| Formula | Space group | System | Method | Remark | Result | measured |
|---|---|---|---|---|---|---|
| 1T-palladium ditelluride | - | - | r2SCAN | - | spin polarisation of the current, negative for the minority spin 0.00 %; lowest plasma frequency of any direction 5.26 eV; highest plasma frequency of any direction 5.76 eV; resistivity times mean free path 13.5 10⁻¹⁶ Ω m²; resistivity times mean free path, along the best axis 12.9 10⁻¹⁶ Ω m²; resistivity times mean free path, along the worst axis 14.8 10⁻¹⁶ Ω m² | - |
| rhombohedral Pd4Mo | #166 | - | optB86b-vdW | - | magnetic moment 0.00 μB/atom | - |
| monoclinic KC2N3 (potassium dicyanamide) | #14 | - | r2SCAN | - | volume 15.2 Å³/atom | volume = 17.37 Å³/atom (diffraction) |
| orthorhombic Al5Sr2Li5 | #47 | - | r2SCAN+rVV10 | - | formation energy -0.11 eV/atom | - |
| Sc3ZrN4 | Cmmm | - | r2SCAN | - | formation energy -2.17 eV/atom | - |
| cubic BaCs6Cl8 | #225 | - | HSE06 | - | calculated least direct gap 6.19 eV | - |
| 3R-ScAgO2 | - | - | r2SCAN | - | lattice thermal conductivity in r2SCAN at 300 K in the best direction 29.29 W/(m K) | - |
| orthorhombic Ag2Ca | #74 | (112) facet | r2SCAN | - | work function 3.49 eV | - |
| orthorhombic ordered Sr0.25Ca0.75Si | #25 | - | r2SCAN | - | formation energy -0.58 eV/atom | - |
| orthorhombic SnCdSrSe4 | #40 | - | an optimally tuned hybrid (PBE-based, with a spin-orbit correction) | - | calculated excess of the least direct gap over the band gap, by the optimally tuned hybrid 0.04 eV | - |
| Zn2Sn2As3P | C2 | - | G0W0 with spin-orbit coupling | - | calculated band gap 0.89 eV | - |
| hexagonal Zr3Sc | #194 | - | isotropic Eliashberg theory in r2SCAN | - | superconducting temperature by isotropic Eliashberg theory in r2SCAN 0.6 K | - |
| Mo2Co3Si | P63/mmc | - | PBEsol | - | formation energy -0.37 eV/atom | - |
| triclinic AgGaGeS4 (silver gallium germanium sulfide) | #1 | - | r2SCAN | - | density 3.90 g/cm³; energy above competing phases 14 meV/atom; cohesive energy 3.58 eV/atom | AgGaGeS4 (orthorhombic, Fdd2): density = 3.9726 g/cm³ (X-ray density) |
| monoclinic ZnSr2AsN | #11 | temperature: 300 | r2SCAN | - | lattice thermal conductivity in its best direction at 300 K by the Boltzmann equation in r2SCAN 5.21 W/(m K); mean lattice thermal conductivity with one isotope of each element at 300 K by the Boltzmann equation in r2SCAN 3.80 W/(m K); share of the heat-carrying phonons' scattering that is by four-phonon collisions at 300 K by the Boltzmann equation in r2SCAN 7.8 %; free path beyond which half of the heat is carried at 300 K by the Boltzmann equation in r2SCAN 25.1 nm; lattice thermal conductivity along a at 300 K by the Boltzmann equation in r2SCAN 3.27 W/(m K); lattice thermal conductivity along b at 300 K by the Boltzmann equation in r2SCAN 5.21 W/(m K) | - |
| tetragonal AlMg2Sc | #99 | - | r2SCAN | the magnetic order is undecided | largest atomic moment 0.28 μB; magnetisation 0.06 T; size of the spin polarisation at Fermi level 2 %; lead of parallel spins over the best other order -1 meV per magnetic atom | - |
| tetragonal NaZnSb (sodium zinc antimonide) | #129 | - | r2SCAN | - | bulk modulus 34 GPa | - |
| orthorhombic GaGeI | #63 | - | r2SCAN+rVV10 | - | shear modulus 17 GPa; Young's modulus 42 GPa | - |
| tetragonal SnMgCu2Te4 | #121 | temperature: 600, carriers: holes, doping: 19 | r2SCAN | - | ratio of the best axis's peak power factor with holes at 600 K by AMSET to the worst axis's at that doping 1.0; peak figure of merit with holes at 600 K for an assumed lattice 0.95; holes' deformation potential 1.6 eV; electronic permittivity, as AMSET was given it 11.8 | - |
| tetragonal AISe | - | spin-unpolarized | r2SCAN+rVV10 | - | volume 27.6 Å³/atom | AgInSe2 (I-42d): volume = 27.00 Å³/atom (diffraction) |
| monoclinic BiSn2Ba | #8 | - | r2SCAN+rVV10 | - | magnetic moment 0.00 μB/atom | - |
| orthorhombic GaScO3 | #33 | - | DD-RSH-CAM with spin-orbit coupling | - | calculated band gap 6.73 eV | - |
| orthorhombic RhTiAs | #62 | - | PBEsol | - | volume 14.7 Å³/atom | volume = 14.88 Å³/atom (diffraction) |
| tetragonal Ga2SiTe | #122 | - | phonons at Γ and the response to a field (r2SCAN) | - | static permittivity, as AMSET was given it 14.7; polar phonon's effective energy 23 meV | - |